Computed values

When Bi2Se3 (R-3m) is measured, the formation enthalpy is -33.5 kcal/mol (298 K, high-temperature calorimetry). According to optB86b-vdW, Bi₂Se₃ [P2₁/m, #11] (remark: doubtful: it includes the strain energy of another functional's geometry) has a formation energy of -0.36 eV per atom.

At the PBEsol level, the (110) surface of Sc4Ni2GaGe4 [C2/m] (7.6 Å film) shows a density of states N(E) averaged over approximately EF ± 0.2 eV of 0.708 states/eV per atom.

According to HSE06, CaYZn₄ [Immm, #71] has a density of states N(E) averaged over approximately EF ± 0.2 eV of 0.443 states/eV per atom.

At the LDA level, a (112̄0)-oriented surface of PdSe [R3m, #160] (21.2 Å thin film) shows an electron work function of 5.43 eV.

At the HSE06 level, CuFeCoSnGe [Pmma, #51] (remark: doubtful: the cell and its end members may not have kept one structure) shows a mixing enthalpy with respect to Pmma CuFeCoGe₂ and Pmma CuFeCoSn₂ of -98.74 meV per atom.

At the LDA level, Mg₅Ag₆Pb [C2/m, #12] shows a density of states N(E) averaged over approximately EF ± 0.4 eV of 0.273 states/eV per atom.

Experiment gives undoped Ag2CdSiS4 (Pmn21) a band gap of 2.56 eV (powder, diffuse reflectance). According to PBEsol, Ge at the Cd position in wurtz-stannite Ag₂CdSiS₄ (1 of 4 replaced) has a theoretical widest band gap in the vicinity of the Fermi level of 1.333 eV and a theoretical ε(lowest unoccupied) − ε(highest occupied) of 1.333 eV.

According to PBEsol, a neutral Mg-on-Nb antisite (site 2 of 2) in MgZrNb2O8 [C2] (24-atom cell) has a total spin magnetic moment of the cell of 3 μB and a highest spin moment of any atom of 0.573 μB.

At the r²SCAN level, a (1 1 0)-oriented surface of MgPt₄Pd₄ [I4/mmm, #139] (11.8 Å thin film) shows an electron work function of 5.40 eV.

In experiments on undoped Sr2SnO4 (Cmce), the optical gap is 4.6 eV (roughly, at an unstated temperature, by optical absorption). At the HSE06 level, Hf at the Sn position in Sr₂SnO₄ [Cmce, #64] (1 of 4 replaced) shows a theoretical widest band gap in the vicinity of the Fermi level of 5.047 eV and a theoretical ε(lowest unoccupied) − ε(highest occupied) of 5.047 eV.

At the HISS level, Au₈Ga₂Sb [C2/m, #12] shows a theoretical VBM–CBM gap of 0.00 eV.

At the r2SCAN-L level, Sn at the Al position (next to 6 Al, 3 Mo and 3 Nb) in NbMo₃Al₂C₂ [P3m1, #156] (1 of 8 replaced) shows a density of states N(E) averaged over approximately EF ± 0.4 eV of 0.580 states/eV per atom.